{"formula": "Hg3 Te5 Zn2", "sg": "No. 8", "case": "vanadium dopant on a Zn site, substituted fraction x = 1/6", "xc": "r2SCAN+D3(BJ)-ATM", "energy of substitution [eV]": 0.71}
{"formula": "Be3 Ge4 Mg1 P8", "sg": "No. 5", "xc": "LDA", "formation energy referenced to the I-42d phases of MgGeP2 and BeGeP2 [meV/atom]": 38.58}
{"formula": "(10-10) Ca1 Ni2 surface", "sg": "No. 194", "case": "d_slab = 8.6 Å", "xc": "HSE03", "remark": "doubtful: it includes the strain energy of another functional's geometry", "surface formation energy [J/m²]": 0.98}
{"formula": "Co2 Fe3", "sg": "No. 139", "case": "neutral Fe vacancy defect (VFe) (next to 4 Co and 4 Fe), cell size N_atoms = 25", "xc": "r2SCAN", "average displacement of first-nearest-neighbor atoms away from the defect site [angstrom]": -0.045, "maximum host-atom displacement [angstrom]": 0.068}
{"formula": "In1 N1 Ti3", "sg": "No. 12", "xc": "r2SCAN", "density of states within about 0.2 eV of the Fermi energy [states/eV per atom]": 0.616}
{"formula": "Al2 Co1 Cu3 Ti2", "sg": "No. 6", "case": "neutral Ti vacancy defect (VTi) (next to 4 Al, 6 Cu and 4 Ti), 32-site supercell, all Δμ = 0 relative to the elemental phases", "xc": "PET-OMat-S (machine-learned potential)", "formation energy [eV]": 1.77}
{"formula": "Ti2Ru3Ga", "sg": "P4/mmm", "case": "neutral Ru vacancy (next to 8 Ti), 24-atom cell", "xc": "AM05", "remark": "doubtful", "density of states within about 0.4 eV of the Fermi energy [states/eV per atom]": 0.565}
{"formula": "(100) Mg1 Se4 Si1 Tl2 surface", "sg": "No. 121", "case": "d_slab = 11.9 Å", "xc": "AM05", "conduction band minimum below the vacuum level [eV]": 4.81}
{"formula": "ZrS2 (zirconium disulfide)", "sg": "No. 227", "case": "(001) slab, d_slab = 5.1 Å", "xc": "HISS", "ionization potential [eV]": 6.93, "experiment": "ZrS2 (P-3m1): ionisation energy 6.9 eV (single crystal, (001) face, photoemission threshold)"}
{"formula": "G-phase MnAl12", "case": "In dopant on an Al site (InAl), substituted fraction x = 1/24", "xc": "PBEsol", "energy of substitution [eV]": 0.64}
{"formula": "Hf4 Ti1 Zr3", "sg": "No. 31", "case": "Na dopant on a Zr site (NaZr) (site 1 of 2), substituted fraction x = 1/12", "xc": "r2SCAN-L", "remark": "doubtful: it includes the strain energy of another functional's geometry", "energy of substitution [eV]": 1.87}
{"formula": "Cu5 Ir1 Zr6", "sg": "No. 65", "xc": "r2SCAN", "density of states within about 0.4 eV of the Fermi energy [states/eV per atom]": 0.873}